Calculated properties

formula	space group	case	functional	remark	result	experiment
cubic AlInO3	#221	using the LaAlO3 cell parameters	LAK	-	electronic DOS in a window of about ±0.2 eV centered on the Fermi energy 0.220 states/eV per atom	-
cubic Ca2NaO6Os	#225	-	rVV10	-	electronic DOS in a window of about ±0.2 eV centered on the Fermi energy 0.454 states/eV per atom; spin polarization P close to the Fermi level 25.53 %; largest local spin magnetic moment μ_spin 0.193 μ_B	-
fcc Ag	-	-	GGA-PBEsol	-	electronic DOS in a window of about ±0.2 eV centered on the Fermi energy 0.263 states/eV per atom; average Fermi velocity 14.18 10⁵ m/s; G_VRH 34.50 GPa; Young's modulus (Voigt–Reuss–Hill average) 94.39 GPa; C11 143.6 GPa; C12 107.0 GPa	shear modulus = 30 GPa (bulk), Young's modulus = 82.7 GPa (293 K, isotropic aggregate), C11 = 124 GPa (fcc, 298 K), C12 = 93.4 GPa (fcc, 298 K)
HfVMnOs	F-43m	-	GGA-PBE	doubtful	electronic DOS in a window of about ±0.2 eV centered on the Fermi energy 0.266 states/eV per atom	-
rhombohedral CNTiV	#160	-	GGA-PBE	-	electronic DOS in a window of about ±0.2 eV centered on the Fermi energy 0.414 states/eV per atom; average Fermi velocity 4.344 10⁵ m/s	-
trigonal PbSSe2Zn2	#164	-	GGA-PBE	-	electronic DOS in a window of about ±0.2 eV centered on the Fermi energy 0.061 states/eV per atom; G_VRH 24.72 GPa; Young's modulus (Voigt–Reuss–Hill average) 65.70 GPa; C11 91.30 GPa; C12 51.75 GPa; C13 44.36 GPa	-
fluorite-type PtSn2	-	-	GGA-PBEsol	-	electronic DOS in a window of about ±0.2 eV centered on the Fermi energy 0.347 states/eV per atom	-
CsCl-type RhZr	-	-	optB88-vdW	doubtful	electronic DOS in a window of about ±0.2 eV centered on the Fermi energy 1.063 states/eV per atom; average Fermi velocity 4.739 10⁵ m/s	-
Ti4CN3	C2/m	-	GGA-PBEsol	-	electronic DOS in a window of about ±0.2 eV centered on the Fermi energy 0.358 states/eV per atom	-
Rb5Hg3	P3m1	-	RPBE	-	electronic DOS in a window of about ±0.2 eV centered on the Fermi energy 0.605 states/eV per atom	-
rock-salt BiY	#225	-	GGA-PBEsol	-	electronic DOS in a window of about ±0.2 eV centered on the Fermi energy 0.153 states/eV per atom; average Fermi velocity 7.386 10⁵ m/s; m.p. 1937 K	melting point = 2293 K
monoclinic GeNiPtSi	#4	-2.25% [100] uniaxial strain, lateral dimensions fixed	DFT-LDA	-	electronic DOS in a window of about ±0.2 eV centered on the Fermi energy 0.401 states/eV per atom; E(ε) − E(0) 5.650 meV per atom; uniaxial stress (+ tensile, − compressive) -5.984 GPa	-